{"compound": "hexagonal InSc3", "space_group": "P6_3/mmc, No. 194", "expt.": "Debye temperature = 343 K (from elastic constants, sound velocity)", "method": "revPBE+D3", "longitudinal velocity of sound [km s⁻¹]": 5.27, "transverse sound velocity [km s⁻¹]": 3.13, "characteristic Debye temperature Θ [K]": 368}
{"compound": "Cu2SrO2", "space_group": "I4_1/amd, No. 141", "expt.": "a = 5.48, c = 9.82 Å", "method": "r2SCAN+rVV10", "cell parameter a [Å]": 5.411, "lattice parameter c [Å]": 9.798}
{"compound": "InF3", "space_group": "R-3c, No. 167", "expt.": "band gap = 8.2 eV", "method": "HSE06", "computed smallest direct gap [eV]": 6.33}
{"compound": "AlN", "expt.": "bulk modulus = 205 GPa", "method": "PET-OMat, Reuss's bound at 300 K, on a structure that the potential relaxed and DFT didn't", "bulk elastic modulus [GPa]": 184}
{"compound": "YAB (YAl3B4O12)", "expt.": "optical gap = 7.29 eV (vacuum-ultraviolet transmission cutoff)", "method": "revPBE", "computed energy gap [eV]": 5.43}
{"compound": "beryl (Al2Be3Si6O18)", "expt.": "C33 = 257 GPa (beryl), C44 = 65.3 GPa (beryl, single crystal, 298 K), C66 = 97.25 GPa (beryl)", "method": "PBE+D3", "C33 [GPa]": 268, "C44 [GPa]": 60.1, "C66 [GPa]": 83.1}
{"compound": "TiAl3-type Pd3Ta", "expt.": "a = 3.88, c = 7.978 Å (diffraction)", "method": "LDA", "cell parameter a [Å]": 3.844, "lattice parameter c [Å]": 7.894}
{"compound": "triclinic TlSbS2", "method": "PBEsol", "E_form [eV/atom]": -0.33}
{"compound": "α-Bi2Mg3", "space_group": "P-3m1, No. 164", "expt.": "bulk modulus = 37 GPa (trigonal CaAl2Si2-type, 300 K, equation of state fit to powder XRD)", "method": "BEEF-vdW", "bulk elastic modulus [GPa]": 34}
{"compound": "Cu4KAsS4", "space_group": "P2_1, No. 4", "system": "based on the r2SCAN crystal structure", "method": "r2SCAN with independent particles and HSE06's gap, where absorption reaches 1 per μm", "computed optical gap E_opt [eV]": 2.35}
{"compound": "rock salt LaSb", "expt.": "a = 6.49 Å (powder, X-ray diffraction)", "method": "HSE06", "cell parameter a [Å]": 6.533}
{"compound": "zinc-blende GaAs", "space_group": "F-43m", "expt.": "volume = 22.59 Å³/atom (diffraction)", "method": "PET-OMat (a learned potential that was trained on PBE), at its own relaxed structure and not DFT's", "volume [A^3/atom]": 23.8}
{"compound": "Nd2Zr2O7", "space_group": "Fd-3m", "method": "r2SCAN0", "remark": "4f levels left out", "computed energy gap [eV]": 6.32}
{"compound": "alpha-CaF2", "expt.": "highest zone-centre phonon = 323 cm⁻¹ (fluorite, single crystal, 300 K, Raman spectroscopy)", "method": "vdW-DF2", "remark": "without LO-TO splitting", "top zone-centre optical mode [1/cm]": 315}
{"compound": "Al", "expt.": "volume = 16.60 Å³/atom (diffraction)", "method": "PBEsol, at 300 K with vibrations, on the crystal relaxed again in that", "volume [A^3/atom]": 16.5}
{"compound": "spinel-type K2HgC4N4", "method": "HSE06+D3", "C33 [GPa]": 23.5, "C44 [GPa]": 1.8, "C66 [GPa]": 1.8}